Q: What does HSE06 give for ordered In2Te0.5Se2.5 in Imma?
A: The calculated minimum direct energy gap is 0.38 eV.

Task: estimate the HSE06 result for BaMgPF in P4/nmm.
Answer: calculated minimum direct energy gap 2.46 eV and calculated band-gap energy (incl. SOC) 2.43 eV

Q: What does HSE06 give for FeSi-type RuSi?
A: The calculated minimum direct energy gap is 0.87 eV.
Experiment gives RuSi (P213) a band gap of 0.31 eV (activated resistivity).

Q: What does HSE06 give for Cs2SrBr4 in Cmce?
A: The calculated minimum direct energy gap is 5.48 eV.

Task: estimate the HSE06 result for AgAuScInO4 in P21/m.
Answer: calculated minimum direct energy gap 2.17 eV, calculated band-gap energy (incl. SOC) 1.73 eV, density 7.67 g/cc and E_hull (compound itself excluded from the hull) 0 meV/atom

Task: estimate the HSE06 result for BaUSiO6 in P42/m.
Answer: calculated minimum direct energy gap 4.09 eV

Q: What does HSE06 give for GeAs2Te4 in R-3m?
A: The calculated minimum direct energy gap is 0.72 eV.

Task: estimate the r2SCAN+rVV10 result for TiSeS in P63mc.
Answer: calculated minimum direct energy gap 0.74 eV